Calculations on IrMnZrGe (F$\bar{4}$3m) with MACE-MPA-0+D3(BJ) (machine-learned potential) yield a heat of formation of -0.40 eV/atom. With r²SCAN+rVV10, we obtain for TlAuCl$_4$ (C2/m) a computed VBM–CBM gap of 1.46 eV. Calculations on V$_3$TaTi$_2$C$_4$ (P$\bar{3}$m1) (at p = 4 GPa) with PBEsol yield a net magnetization of 0.17 Bohr magnetons per atom. Calculations on K2NiF4-type SnSr$_2$O$_4$ (I4/mmm) with MACE-MPA-0+D3(BJ) (machine-learned potential) yield a V/N of 15.0 Å3/atom. Calculations on Pt$_5$ScSb (P4/mmm) (uniaxially strained by +1.2% along [100]) with PET-OMat-S (machine-learned potential) yield a ΔE vs. the undeformed cell of 1.124 meV per atom and a longitudinal stress in uniaxial tension (+) or compression (−) of 1.701 GPa. Calculations on TaAuBr$_6$ (R$\bar{3}$) (at p = 2 GPa) with HSE06 yield a V/N of 27.4 Å3/atom. Calculations on Hg$_3$SeTe$_2$ (Cm) (Cm ordering) with PET-MAD-S 1.6+D3(BJ) (machine-learned potential) yield a V/N of 32.9 Å3/atom. With HSE06, we obtain for rock salt YN (Fm$\bar{3}$m) (+3.38% shear, axes [001] and [110]) a computed VBM–CBM gap of 1.00 eV. Measurements on unstrained YN (Fm-3m) find a band gap of 1.5 eV. With HSE06, we obtain for Sn$_4$AuAgLa$_2$ (Amm2) (remark: without LO-TO splitting) a highest Γ-point phonon frequency of 165 cm⁻¹. With PBEsol, we obtain for BiCN$_2$F (Cmcm) a lowest optical-branch frequency at the BZ center (negative for an imaginary mode) of 39.54 cm⁻¹, an average high-frequency dielectric constant of 6.829 and a direction-averaged n(0) of 2.613. With r²SCAN, we obtain for GaNb$_2$C MAX phase (uniaxially strained by +0.8% along [11$\bar{2}$0]) a computed VBM–CBM gap of 0.00 eV. With PBEsol, we obtain for ordered ZnHf$_{0.5}$Zr$_{0.5}$N$_2$ (P2/m) a G$_{VRH}$ of 50.85 GPa, a modulus of elasticity (Hill average) of 141.0 GPa, a Poisson's ratio (Voigt–Reuss–Hill average) of 0.386, a longitudinal acoustic velocity (polycrystalline average) of 5.655 km/s and a transverse acoustic velocity v$_T$ in polycrystalline form of 2.434 km/s. With PBEsol, we obtain for GaHgSe$_2$ (I4/mcm) (at p = 2 GPa) an electronic DOS in a window of about ±0.2 eV centered on the Fermi energy of 0.406 states/eV per atom. Calculations on AlPt$_{12}$Fe$_3$ (P4/mmm) ((001)-plane biaxial strain: +2.25%) with PBEsol yield a net magnetization of 0.29 Bohr magnetons per atom. With PBEsol, we obtain for Y$_4$SiPTeSe (Imma) (ordered, space group C2/m, 50% unlike pairs) an electronic DOS in a window of about ±0.4 eV centered on the Fermi energy of 0.281 states/eV per atom and a ΔE vs. P2/m order of 1.600 meV per atom. Calculations on NbMo2S3Se3 (P3m1) (-0.5% uniaxial strain along [1-100]) with r²SCAN+rVV10 yield an electronic DOS in a window of about ±0.2 eV centered on the Fermi energy of 0.302 states/eV per atom. Calculations on CuSr$_2$F$_6$ (Cmce) with SevenNet-0 (machine-learned potential) yield a V/N of 15.5 Å3/atom. Experiment gives it a volume of 14.88 Å³/atom (diffraction). Calculations on Pb3Cd2Te5 (R-3m) with TM yield a computed direct gap E$_g$,dir of 0.949 eV. Calculations on Co$_5$Al$_4$ (I4/mmm) with HSE06 yield a heat of formation of -0.44 eV/atom. Calculations on Ti3Ru2Al (P4/mmm) (on the lattice of Ti3Cu2Al) with TM yield a computed VBM–CBM gap of 0.00 eV. Calculations on MgHfTiO5 (Cmc21) (+0.8% biaxial strain in the (001) plane) with HSE06 yield a computed VBM–CBM gap of 4.88 eV. With PBEsol+DMFT, we obtain for PbRhSc (Pnma) a largest lasting magnetic moment of any d shell in the paramagnetic regime of 0.049 Bohr magnetons, a highest instantaneous on-site magnetic moment of the d electrons of 1.177 Bohr magnetons and a ratio of the quasiparticle effective mass to the band mass of 1.044. With PET-OMat-S (machine-learned potential), we obtain for AgFe2GaTe4 (Aem2) (remark: not the ground state) a transverse acoustic velocity v$_T$ in polycrystalline form of 1.497 km/s and a Debye temperature from elastic constants of 161.2 K. Calculations on GaZnAgS$_3$ (Cm) ((001)-plane biaxial strain: -2%) with mBJ yield a computed VBM–CBM gap of 2.01 eV.